We ran r2SCAN on hexagonal BeMn$_3$Nb$_3$SiP (P$\bar{6}$) and found that its formation energy is -0.56 eV per atom. When Zr4V5Mo3 (P-6m2) is calculated with r2SCAN, the formation energy is -0.04 eV per atom. When orthorhombic FeZnO$_2$ (Amm2) is calculated with r²SCAN+U, the formation energy is -1.52 eV per atom. When monoclinic TiPt$_2$SiS$_6$ (Pm) is calculated with r²SCAN+rVV10, the formation energy is -0.84 eV per atom. When monoclinic Cr$_4$Si$_3$ (C2/m) is calculated with r2SCAN, the formation energy is -0.19 eV per atom. We ran HSE06 on monoclinic CoSrO$_2$F (P2$_1$/m) and found that its formation energy is -2.46 eV per atom. We ran r2SCAN on trigonal Ni$_{26}$La$_3$ (P$\bar{3}$m1) and found that its formation energy is -0.10 eV per atom. When MoIr (P4/mmm) (no spin) is calculated with r2SCAN, the formation energy is -0.32 eV per atom. We ran r2SCAN on RbBaFe3O6 (C2221) and found that its formation energy is -1.91 eV per atom. When Cu2HfO4 (P2/c) is calculated with r2SCAN, the formation energy is -1.89 eV per atom. In experiments on Zn3N2 (Ia-3), the formation enthalpy is -23 kJ/mol (298 K, Kubaschewski thermochemical tables). When hexagonal Zn$_3$N$_2$ (zinc nitride) (P6$_3$/mmc) (spin-paired calculation) is calculated with r2SCAN, the formation energy is -0.01 eV per atom. We ran r2SCAN on In2GeS5 (C2/m) and found that its formation energy is -0.61 eV per atom. We ran r2SCAN on monoclinic Ga$_2$MgSiO$_6$ (P2$_1$/c) and found that its formation energy is -2.56 eV per atom. When RbKS2 (P-62m) is calculated with r²SCAN+rVV10, the formation energy is -1.09 eV per atom. When cubic Cu$_2$As (Fm$\bar{3}$m) (spin-paired calculation) is calculated with r²SCAN+rVV10, the formation energy is 0.02 eV per atom. We ran r²SCAN+rVV10 on NbWS5 (Pm) and found that its formation energy is -0.92 eV per atom. When monoclinic In$_2$TeSe$_4$ (C2) is calculated with r²SCAN+rVV10, the formation energy is -0.47 eV per atom. When orthorhombic RuLaB (Pnma) is calculated with r2SCAN, the formation energy is -0.35 eV per atom. When triclinic MoMg$_3$N$_4$ (P$\bar{1}$) is calculated with r2SCAN, the formation energy is -0.90 eV per atom. We ran r²SCAN+rVV10 on orthorhombic Au$_2$Mn$_2$Te (Cmcm) and found that its formation energy is -0.18 eV per atom. When trigonal Sn$_2$Ge$_2$Sb$_5$ (P$\bar{3}$m1) (spin-paired calculation) is calculated with r²SCAN+rVV10, the formation energy is 0.03 eV per atom. We ran r2SCAN on monoclinic Hf$_2$MgO$_5$ (Cc) (spin-paired calculation) and found that its formation energy is -3.53 eV per atom. We ran r²SCAN+rVV10 on GeRuTeO7 (P21/c) and found that its formation energy is -1.30 eV per atom. When tetragonal MoSc$_4$N$_4$ (P4mm) is calculated with r2SCAN, the formation energy is -1.89 eV per atom. We ran r2SCAN on orthorhombic CoTiB$_4$ (Pbam) and found that its formation energy is -0.53 eV per atom. We ran r²SCAN+rVV10 on In4As2S3 (Cmc21) and found that its formation energy is -0.53 eV per atom. We ran r²SCAN+rVV10 on monoclinic ScAuTe$_3$ (C2/m) (spin-paired calculation) and found that its formation energy is -0.69 eV per atom. When triclinic Hf$_2$Cu$_2$O$_5$ (P$\bar{1}$) is calculated with r2SCAN, the formation energy is -2.65 eV per atom. When tetragonal BeSb$_2$ (P4$_2$/ncm) is calculated with r²SCAN+rVV10, the formation energy is 0.10 eV per atom. We ran r2SCAN on trigonal Nb$_6$BaK$_5$O$_{18}$ (P$\bar{3}$m1) and found that its formation energy is -2.85 eV per atom. We ran r2SCAN on Co9H7 (P-31m) and found that its formation energy is 0.10 eV per atom. We ran r²SCAN+rVV10 on monoclinic Ta$_3$SiBi$_2$ (C2/m) and found that its formation energy is -0.21 eV per atom.